First-principles data

Q: What does LDA give for CrTiCN in #8 (+1.2% biaxial strain in the (001) plane)?
A: The density of states within about 0.4 eV of the Fermi energy is 0.522 states/eV per atom and the max. atomic spin moment ms is 1.523 μB.

Q: What does PBE give for hexagonal FeGe (spins ferromagnetic)?
A: The density of states within about 0.4 eV of the Fermi energy is 0.833 states/eV per atom, the spin polarisation in the vicinity of the Fermi level is -47.05 % and the max. atomic spin moment ms is 1.445 μB.
Experimentally, FeGe (B35-type hexagonal kagome (CoSn type), P6/mmm) has an ordered moment of 1.5 μB (single crystal, for Fe, neutron scattering).

Q: What does LDA give for CuRuPCl in #25?
A: The density of states within about 0.4 eV of the Fermi energy is 0.683 states/eV per atom.

Q: What does r2SCAN give for WCu5 in #182?
A: The density of states within about 0.4 eV of the Fermi energy is 0.609 states/eV per atom.

Task: estimate the LDA result for Nb2TiMoO8 in #8 (remark: not the ground state).
Answer: density of states within about 0.4 eV of the Fermi energy 0.453 states/eV per atom and max. atomic spin moment ms 0.000 μB

Task: estimate the optB88-vdW result for Hf5As5O2 in C2/m.
Answer: density of states within about 0.4 eV of the Fermi energy 0.391 states/eV per atom

Q: What does PBEsol give for Hf3Nb5N8 in #25?
A: The density of states within about 0.4 eV of the Fermi energy is 0.305 states/eV per atom.

Task: estimate the SCAN result for TaNb5C6 in #174.
Answer: density of states within about 0.4 eV of the Fermi energy 0.484 states/eV per atom

Task: estimate the PBEsol result for Ag2V3S6Te in #189 (-1.2% uniaxial strain along [1-100]).
Answer: density of states within about 0.4 eV of the Fermi energy 0.425 states/eV per atom, strain-induced change in total energy 1.199 meV/atom and uniaxial stress (+ tensile, − compressive) -1.904 GPa

Q: What does optB88-vdW give for W3NbS2Se6 in #156?
A: The density of states within about 0.4 eV of the Fermi energy is 0.208 states/eV per atom.

Q: What does PBEsol give for hexagonal Ta5Si3 in #193 (remark: doubtful: the average over energy may be far from the value at the Fermi level itself, and can even change the other way)?
A: The density of states within about 0.4 eV of the Fermi energy is 0.620 states/eV per atom.

Q: What does r2SCAN give for KOs2S6 in #227 (at 8 GPa)?
A: The density of states within about 0.4 eV of the Fermi energy is 0.689 states/eV per atom.

Q: What does PBEsol give for TaV3O8 in #65 (+1.6% biaxial strain in the (100) plane) (remark: doubtful: the average over energy may be far from the value at the Fermi level itself, and can even change the other way)?
A: The density of states within about 0.4 eV of the Fermi energy is 0.460 states/eV per atom and the spin polarisation in the vicinity of the Fermi level is 94.54 %.

Task: estimate the PBEsol result for NbMoV2O8 in #47.
Answer: density of states within about 0.4 eV of the Fermi energy 0.545 states/eV per atom, spin polarisation in the vicinity of the Fermi level 54.63 % and max. atomic spin moment ms 1.486 μB

Q: What does LDA give for TiVO4 in #30 (-3% uniaxial strain along [001])?
A: The density of states within about 0.4 eV of the Fermi energy is 0.427 states/eV per atom, the spin polarisation in the vicinity of the Fermi level is 87.61 % and the max. atomic spin moment ms is 0.910 μB.

Task: estimate the PBEsol result for CrNbS4 in #65 (spins alternating (001) planes).
Answer: density of states within about 0.4 eV of the Fermi energy 0.490 states/eV per atom, max. atomic spin moment ms 2.007 μB and energy difference ΔE relative to the ferromagnetically initialised solution -29.31 meV per Cr atom